DFT results

GGA-PBEsol predicts that NbMoF6 (Fm-3m) has a density of electronic states g(E) within roughly 0.2 eV on either side of the Fermi level of 0.575 states/eV per atom, a spin polarization ratio near the Fermi energy of -100 % and a maximum site-projected spin moment of 2.129 μB. HSE12s predicts that Ti4O5 (I4/m) (+1% uniaxial strain along [001]) has a density of electronic states g(E) within roughly 0.2 eV on either side of the Fermi level of 0.192 states/eV per atom, an elastic strain energy of 1.403 meV atom⁻¹ and a tension-positive uniaxial stress of 4.659 GPa. GGA-PBEsol predicts that In$_{2}$MgSe$_{2}$Te$_{2}$ (C2, #5) (under biaxial strain of -3.6% in the (001) plane) has an average volume per atom of 30.1 Å³/atom. optPBE-vdW predicts that Ni2BiSbAs2 (P21) has an average volume per atom of 19.6 Å³/atom. Experiment gives unstrained SnBa3O (Pm-3m) a volume of 32.34 Å³/atom (diffraction). WC predicts that cubic antiperovskite SnBa$_{3}$O (ε_[001] = +3%, uniaxial) has an average volume per atom of 32.2 Å³/atom. MACE-MPA-0 (machine-learned potential) predicts that Pd$_{5}$ScAs (P4/mmm, #123) has a formation energy of -0.71 eV/atom. GGA-PBEsol predicts that Cd$_{3}$SSe$_{2}$ (P3m1, #156) (under uniaxial strain of +3.6% in the [0001] direction, other dimensions fixed) has a theoretical band gap of 0.43 eV. GGA-PBEsol gives TaFeSr$_{2}$O$_{6}$ (P4/mmm, #123) a formation energy of -2.69 eV/atom. r²SCAN predicts that Cu$_{2}$USi$_{2}$ (I4/mmm, #139) has a formation energy of -0.43 eV/atom. r²SCAN gives Al$_{2}$NiCo$_{3}$ (Cm, #8) (under biaxial strain of +0.8% in the (100) plane) an a of 10.43 Å, a length of lattice vector b of 2.690 Å, a unit-cell edge length c of 5.165 Å, a ρ of 6.796 g/cm^3, an average nearest-neighbor distance of 2.469 Å and a minimum first-shell coordination distance d$_{min}$ of Ni of 2.458 Å. PBEsol+SOC gives Mn$_{2}$Ba$_{6}$N$_{6}$O (R$\bar{3}$, #148) a density of electronic states g(E) within roughly 0.4 eV on either side of the Fermi level of 0.393 states/eV per atom, a maximum site-projected spin moment of 0.494 μB and a maximum on-site orbital magnetic moment (absolute value) of 0.019 μB. GGA-PBEsol gives Ni$_{2}$RhIr$_{5}$Zr$_{8}$ (Cm, #8) a theoretical band gap of 0.00 eV.